r2SCAN meta-GGA gives Mn2Rh (space group I4/mmm, tetragonal) a volume of 14 Å3/atom. r2SCAN+U predicts that Sr2FeCrO6 (space group P1) has a ΔEf of -2.4 eV per atom. r2SCAN meta-GGA predicts that SrSi2 (strontium disilicide) (space group Pmmn, orthorhombic) has a ΔEf of -0.4 eV per atom. In experiments on SrSi2 (I41/amd), the formation enthalpy is -120.9 kJ/mol (298 K, Knudsen effusion mass spectrometry and weight loss). r2SCAN meta-GGA predicts that F6InRb2Sc (space group Fm-3m, cubic) has a ΔEf of -3.3 eV per atom. r2SCAN meta-GGA predicts that BaCuSn (space group P63/mmc) has a ρ of 5.86 g/cm^3, a formation energy with respect to competing phases of 128 meV atom⁻¹, a cohesion energy of 3.50 eV per atom and a DOS at the Fermi level of 0.76 per eV per atom. r2SCAN meta-GGA predicts that AlGdGe2Zn (space group P3m1, trigonal) has a maximum magnetic moment on an individual atom of 7.05 μ_B, a magnetisation μ0M of 0.00 T, an unsigned degree of spin polarisation at EF of 0.0 % and a lowest energy among non-FM spin configurations, referenced to FM of -1 meV per magnetic atom. r2SCAN meta-GGA gives VN (vanadium(III) nitride) (space group I41md, tetragonal) a calculated Eg of 0.1 eV. As measured, VN (NaCl type, Fm-3m) has a band gap of 0 eV (a metal, no gap). a learned potential, which relaxed it where DFT didn't gives CoFeHO6W (space group Pc, monoclinic) a MLIP-relaxed volume of 9.96 Å3/atom, a ΔEf (MLIP-only relaxation) of -1.745 eV per atom and a ΔE_hull from MLFF-only structural relaxation of 64 meV atom⁻¹. r2SCAN+rVV10 predicts that AsCl3 (butter of arsenic) (space group P212121, orthorhombic) has a ΔEf of -0.9 eV per atom. r2SCAN meta-GGA predicts that Si4Ti5W (space group P4/m, tetragonal) has a ΔEf of -0.8 eV per atom. r2SCAN meta-GGA predicts that AsRuTi (space group Ima2, orthorhombic) (remark: the magnetic order is undecided) has a magnetic moment per atom of 0.1 μ_B/atom. r2SCAN meta-GGA gives cementite-type tricobalt carbide a volume of 9 Å3/atom. DFT (PBE) predicts that Cs5MnOS3 (space group P-1, triclinic) has a ρ of 3.68 g/cm^3 and a cohesion energy of 3.06 eV per atom. r2SCAN meta-GGA predicts that CaNiSb (space group P213, cubic) has a ΔEf of -0.6 eV per atom. r2SCAN meta-GGA predicts that C3Fe2SiW3 (space group Amm2, orthorhombic) has a maximum magnetic moment on an individual atom of 2.06 μ_B, a magnetisation μ0M of 0.00 T, an unsigned degree of spin polarisation at EF of 0.0 % and a lowest energy among non-FM spin configurations, referenced to FM of -95 meV per magnetic atom. RPBE against the same mixture gives Ba3CeNiO6 (space group R-3c, rhombohedral) (compare: mixture) a RPBE energy relative to the mixture of competing phases of 77 meV atom⁻¹. r2SCAN meta-GGA gives AlMn2Ni4Sb (space group P4/mmm, tetragonal) a magnetic moment per atom of 1.1 μ_B/atom. r2SCAN+U predicts that Ca2VReO6 (space group P21/c) has a magnetic moment per atom of 0.0 μ_B/atom. r2SCAN meta-GGA predicts that Sc2(SO3)(SO4)2 (space group P-1) has a ρ of 2.66 g/cm^3, a formation energy with respect to competing phases of 41 meV atom⁻¹ and a cohesion energy of 5.23 eV per atom. r2SCAN meta-GGA gives Li3MnNi4O8 (space group P1, triclinic) a ρ of 5.27 g/cm^3, a formation energy with respect to competing phases of 11 meV atom⁻¹ and a cohesion energy of 4.74 eV per atom. r2SCAN with spin-orbit coupling predicts that PbCN2 (space group Pnma) has a VBM spin splitting (r2SCAN) of 0.000 meV, a Rashba spin-orbit coupling strength at the top of the valence band in r2SCAN of 0.00 eV Å, a CB-edge spin splitting Δc from r2SCAN of 0.000 meV, a r²SCAN conduction-band-edge Rashba constant of 0.00 eV Å and a valence-band-edge valley splitting calculated with r²SCAN of 0.000 meV. DFT (PBE) gives RuSi3Sr2 (space group Fmmm, orthorhombic) a ρ of 4.24 g/cm^3, a formation energy with respect to competing phases of 175 meV atom⁻¹, a cohesion energy of 4.31 eV per atom and a DOS at the Fermi level of 0.75 per eV per atom. r2SCAN meta-GGA predicts that B2GdRh6Sn (space group Fm-3m, cubic) has a volume of 14 Å3/atom. r2SCAN+rVV10 predicts that Na2LiScBi2 (space group P-4m2) has a ΔEf of -0.6 eV per atom.